1. hexagonal HfMoN₂ (space group P6̄m2): PBE energy of formation -0.92 eV/atom
2. orthorhombic MnFe₂Ni (space group Pmmm): MEAM (force field) volume 11.8 Å³/atom
3. AlGaV2Se8 (space group C2), -0.75% biaxial strain in the (001) plane: CHGNet 0.3.0 (machine-learned potential) energy relative to the unstrained cell 0.154 meV/atom, mean in-plane stress, positive in tension -0.121 GPa
4. orthorhombic CdVO₃ (space group Cmmm): PBEsol largest spin moment on one atom 1.019 μB, energy relative to the Cmcm structure 305.6 meV/atom
5. In2AlSb2As (space group P3m1): PBEsol lattice constant a 4.418 Å, lattice constant c 10.78 Å, density 5.241 g/cm³, mean distance to the nearest neighbour 2.634 Å, shortest distance from Sb to its first shell of neighbours 2.686 Å, longest distance from Sb to its first shell of neighbours 2.808 Å
6. YIn5N6 (space group P-3m1): PBEsol shear modulus (Hill average) 98.65 GPa, Young's modulus (Hill average) 249.2 GPa, elastic constant C11 326.4 GPa, elastic constant C12 109.3 GPa, elastic constant C13 94.85 GPa
7. ZrSi4C5 (space group R3m): GFN1-xTB (tight binding) hole mass (harmonic mean over directions) 1.292 m_e
8. sinoite (Si₂N₂O), [100] axis strained uniaxially by -1.2%: LDA longest distance from Si to its first shell of neighbours 1.724 Å, mean transverse strain 0.254 %
9. tetragonal ordered Cd₀.₅Zn₂.₅Sb₂ (space group P4̄2m): PET-OMat-S (machine-learned potential) volume 27.1 Å³/atom
10. tetragonal BaPbTi₂O₆ (space group I4mm), biaxial ε_∥ = -0.8%, (001) plane: PBEsol volume 12.7 Å³/atom
11. trigonal Ni₂AgSn₂ (space group P3m1): SevenNet-l3i5 (machine-learned potential) (remark: without LO-TO splitting) top optical phonon 217 cm-1
12. rhombohedral As₂S₃ (space group R3̄m): HSEsol calculated band gap 1.10 eV; vs measured: As2S3 (amorphous): optical gap 2.32 eV (300 K, liquid quenched)
13. MoNi (space group R-3m): r2SCAN density of states within about 0.2 eV of the Fermi level 1.144 states/eV per atom, mean Fermi velocity 4.452 10⁵ m/s
14. Sn2SiGeSe8 (space group P-1), at 4 GPa: revPBE calculated band gap 0.00 eV
15. Cd6S2Se3Te (space group P3m1): r2SCAN density 5.317 g/cm³, mean distance to the nearest neighbour 2.619 Å, lattice constant a 4.330 Å, lattice constant c 21.22 Å, mean distance from the Cd site to its 4 nearest neighbours 2.655 Å
16. R8 Si (space group R3̄): PBE (remark: without LO-TO splitting) top optical phonon 470 cm-1; vs measured: Si (diamond cubic, Fd-3m): highest zone-centre phonon 520 cm⁻¹ (single crystal, micro-Raman)
17. tetragonal CaSnGe₂ (space group P4/mmm): PET-OMAD-S (machine-learned potential) volume 21.6 Å³/atom
18. hexagonal Ru₃Si₂ (space group P6̄m2): PET-OMat-S (machine-learned potential) lowest optical phonon at the zone centre (negative if imaginary) -133.8 cm⁻¹
19. HgZnSe2 (space group P3m1), -1.6% biaxial strain in the (10-10) plane: LDA calculated band gap 0.00 eV
20. hexagonal WSi₂ (space group P6₂22), biaxial ε_∥ = +1.6%, (0001) plane: HSEsol calculated smallest direct gap 0.992 eV
21. orthorhombic ordered Ba₀.₅Sr₀.₅Hf₀.₅Zr₀.₅O₃ (space group Pmmm), applied [001]–[010] shear of +2.25%: PBE0@PBE (remark: doubtful: the cells may differ in a second way, such as a distortion that only some of them made, so their differences needn't come from the stated change) calculated smallest direct gap 6.181 eV
22. orthorhombic In₂O₃ (space group Pbca), applied [100]–[001] shear of +0.75%: r2SCAN hole mass (harmonic mean over directions) 2.180 m_e, energy relative to the unstrained cell 0.177 meV/atom, shear stress 0.601 GPa
23. BiSbTe3 (space group R3m): r2SCAN+D3(BJ) energy of formation -0.20 eV/atom
24. monoclinic ordered Ge₀.₅Si₂.₅N₄ (space group Pm), biaxial ε_∥ = +1%, (001) plane: PET-OMat-S (machine-learned potential) volume 11.1 Å³/atom
25. cubic Li₂AgSb (space group F4̄3m): r2SCAN volume 18.0 Å³/atom; vs measured: volume 17.83 Å³/atom (diffraction)
26. Bi2Te2Se, sheet, +3% biaxial strain in its plane: LDA hole mass (harmonic mean over directions) 0.577 m_e
27. trigonal ordered Ge₀.₇₅Si₀.₂₅ (space group P3̄m1), biaxial ε_∥ = +1%, (112̄0) plane: Tersoff (force field) lowest optical phonon at the zone centre (negative if imaginary) 74.10 cm⁻¹
28. orthorhombic HfSnO₄ (space group P2₁2₁2): PBEsol energy of formation -2.69 eV/atom
29. tetragonal ordered AlAs₀.₂Sb₀.₈ (space group P4/mmm): PET-OMAD-S (machine-learned potential) volume 20.9 Å³/atom
30. rhombohedral ordered Mg₀.₅Cd₀.₅S (space group R3̄m), at p = 4 GPa: PBE volume 18.5 Å³/atom
31. CoNi2Cu2 (space group R-3m), -0.5% biaxial strain in the (10-10) plane: PET-OMat-S (machine-learned potential) volume 11.1 Å³/atom
32. Ba2Hf2O5S (space group Pmmm), at 12 GPa: PBE0@PBE calculated smallest direct gap 4.166 eV